Calculated properties

VCo3Ni [Cm]
functional: r2SCAN meta-GGA
enthalpy of formation: 0.0 eV atom⁻¹

CuNi(TeO3)2 [P21/m]
functional: HSE06 hybrid DFT
net magnetic moment μ: 0.0 Bohr magnetons per atom

AlF3 [P6322]
functional: HSE06 hybrid DFT
net magnetic moment μ: 0.0 Bohr magnetons per atom

AlBr3 [P21/c]
functional: r2SCAN meta-GGA
calculated density: 3.12 g/cc
energy relative to the most stable decomposition products: -336 meV atom⁻¹
cohesive energy of the solid: 3.15 eV atom⁻¹
experiment: density = 3.2 g/cm³ (given as relative density), cohesive energy = 2.95 eV per atom (heats of formation)

RbPd3Tl [R-3m]
functional: r2SCAN meta-GGA
calculated density: 6.53 g/cc
energy relative to the most stable decomposition products: 170 meV atom⁻¹
cohesive energy of the solid: 3.05 eV atom⁻¹
N(E_F): 0.36 per eV per atom

Ag2CdSe2 [Cmc21]
functional: r2SCAN+rVV10
net magnetic moment μ: 0.0 Bohr magnetons per atom

quadruple perovskite Cs4Bi2MnCl12
functional: r2SCAN+rVV10
calculated direct gap E_g^dir: 3.03 eV

TlBeF3 [Pnma]
functional: HSE06 hybrid DFT
calculated band-gap energy: 5.5 eV

LiNiF4 [P21/c]
functional: r2SCAN+U
remark: the magnetic order is undecided
maximum local moment m_max: 0.97 μ_B
spontaneous magnetization: 0.19 T
magnetic energy difference ΔE = E_other − E_FM (lowest-energy other order): 0.0 meV per magnetic atom

Ag2HgS2 [C2/m]
functional: HSE06 hybrid DFT
calculated direct gap E_g^dir: 2.27 eV

RbPdAuCl4 [P-1]
functional: r2SCAN meta-GGA
enthalpy of formation: -1.0 eV atom⁻¹

ThOS [P4/nmm]
functional: r2SCAN meta-GGA
r2SCAN-calculated ε_inf: 6.71

Tl2Ra2O5 [Pbam]
functional: r2SCAN meta-GGA
calculated density: 9.51 g/cc
energy relative to the most stable decomposition products: 31 meV atom⁻¹
cohesive energy of the solid: 4.03 eV atom⁻¹
N(E_F): 0.06 per eV per atom

BaNiO2 [Fdd2]
functional: r2SCAN meta-GGA
net magnetic moment μ: 0.0 Bohr magnetons per atom

CaB4 [P4/mbm]
functional: DFT (PBE)
net magnetic moment μ: 0.0 Bohr magnetons per atom

Y2SeS2 [Fddd]
functional: r2SCAN meta-GGA
enthalpy of formation: -2.3 eV atom⁻¹

Li14Si3O13 [C2]
functional: DD-r2SCANH
calculated band-gap energy: 8.9 eV

NaBiAl2O6 [R3]
functional: DD-r2SCANH with spin-orbit coupling
calculated band-gap energy: 3.9 eV

ZrNb2B2 [P4/mbm]
functional: r2SCAN meta-GGA
enthalpy of formation: -0.6 eV atom⁻¹

YB4 [P4/mbm]
functional: r2SCAN meta-GGA
bulk modulus: 183 GPa
experiment: bulk modulus = 185 GPa (powder, high-pressure X-ray diffraction)

CrAsO3 [Pnma]
functional: r2SCAN+rVV10
cell volume per atom: 10 Å3/atom

KBi2OF5 [Cccm]
functional: DFT (PBE)
net magnetic moment μ: 0.0 Bohr magnetons per atom

CsNi3Sn5 [R-3m]
functional: r2SCAN meta-GGA
cell volume per atom: 30 Å3/atom

Rb2MnCrF6 [P4/mmm]
functional: r2SCAN+U
cell volume per atom: 15 Å3/atom